First-principles data

cubic Ti3In(110) (Fm-3m), 6.9 Å film by DFT-PBEsol (remark: doubtful: the cell's symmetry or starting geometry may have kept it from a lower structure) → magnetic moment 0.5 μB per atom
tetragonal Rh2CoSn (I4/mmm) by DFT-r2SCAN → magnetic moment 0.6 μB per atom; vs experiment: saturation moment per atom 0.61 μB